Computed values

According to PBE, intermetallic CsPtTl in #62 has a volume per atom of 31 Å³/atom.

At the r2SCAN level, Fe4Ni5Si3 in Imm2 shows a volume per atom of 11 Å³/atom.

At the r2SCAN+rVV10 level, manganese copper bismuth antimonide (Mn7Cu2Bi6Sb2) in #164 shows a volume per atom of 22 Å³/atom.

According to HSE06, BeB2O4 in #33 has a volume per atom of 7 Å³/atom.

At the r2SCAN+U level, gold vanadium fluoride (Au2V2F15) in #2 shows a volume per atom of 16 Å³/atom.

According to r2SCAN+rVV10, SbAsO4 in #11 has a volume per atom of 15 Å³/atom. Experimentally, it has a volume of 14.65 Å³/atom (diffraction).

According to r2SCAN, L12 LaPd3 has a volume per atom of 19 Å³/atom. In the lab, LaPd3 (Pm-3m) shows a volume of 18.98 Å³/atom (diffraction).

At the r2SCAN+U level, calcium lanthanum cobalt oxide (CaLa2CoO6) in #148 shows a volume per atom of 13 Å³/atom.

At the r2SCAN level, KNaBi2Ti4O12 in Amm2 shows a volume per atom of 13 Å³/atom.

At the r2SCAN level, rubidium potassium yttrium fluoride (Rb2KYF6) in #148 shows a volume per atom of 20 Å³/atom.

According to r2SCAN, protactinium molybdenum oxide (Pa2Mo2O11) in #35 has a volume per atom of 23 Å³/atom.

At the r2SCAN level, silver copper fluoride (Ag2CuF6) in #14 shows a volume per atom of 13 Å³/atom.

According to r2SCAN+rVV10, barium cadmium arsenide (Ba2CdAs2) in #36 has a volume per atom of 32 Å³/atom. When it is measured, the volume is 32.18 Å³/atom (150 K, diffraction).

According to r2SCAN+U, cesium zinc iron fluoride (CsZnFeF6) in #74 has a volume per atom of 16 Å³/atom.

According to r2SCAN+U, lithium gallium molybdenum oxide (Li2GaMoO4) in #9 has a volume per atom of 10 Å³/atom.

According to r2SCAN, PbGeF8 in #12 has a volume per atom of 14 Å³/atom.